{"compound": "AlB2-type hafnium diboride", "space_group": "No. 191", "method": "TPSS", "density of states within about 0.2 eV of the Fermi energy [states/eV per atom]": 0.092}
{"compound": "CoMnLi2As2", "space_group": "No. 115", "method": "GGA-PBE", "remark": "doubtful", "density of states within about 0.2 eV of the Fermi energy [states/eV per atom]": 0.599, "spin polarisation of the electronic states near the Fermi level [%]": -10.75, "highest spin moment of any atom [μ_B]": 2.385}
{"compound": "TiZrCu", "space_group": "I4mm", "system": "on the lattice of HfZrCu", "method": "r²SCAN", "density of states within about 0.2 eV of the Fermi energy [states/eV per atom]": 0.613, "average band velocity magnitude at E_F [10⁵ m/s]": 3.112}
{"compound": "BiScTi2O6", "space_group": "No. 146", "method": "GGA-PBEsol", "density of states within about 0.2 eV of the Fermi energy [states/eV per atom]": 0.482}
{"compound": "Al4Mo3Ti3", "space_group": "No. 38", "method": "r²SCAN", "density of states within about 0.2 eV of the Fermi energy [states/eV per atom]": 0.367}
{"compound": "Cu2SrAs2", "space_group": "No. 164", "method": "r²SCAN", "density of states within about 0.2 eV of the Fermi energy [states/eV per atom]": 0.659}
{"compound": "AlB2-type chromium diboride", "space_group": "No. 191", "system": "at 8 GPa", "method": "GGA-PBE", "density of states within about 0.2 eV of the Fermi energy [states/eV per atom]": 0.739, "average band velocity magnitude at E_F [10⁵ m/s]": 2.895, "spin polarisation of the electronic states near the Fermi level [%]": 46.22, "highest spin moment of any atom [μ_B]": 0.866, "direction-averaged Drude plasma frequency [eV]": 5.524, "unscreened plasma energy in the basal plane [eV]": 5.131, "experiment": "CrB2 (P6/mmm): ordered moment = 0.5 μB (for Cr, in a cycloidal order, by neutron scattering, on a very thin sample)"}
{"compound": "CuAlO2 (copper(I) aluminate)", "space_group": "No. 123", "method": "LDA", "density of states within about 0.2 eV of the Fermi energy [states/eV per atom]": 0.250, "average band velocity magnitude at E_F [10⁵ m/s]": 1.818}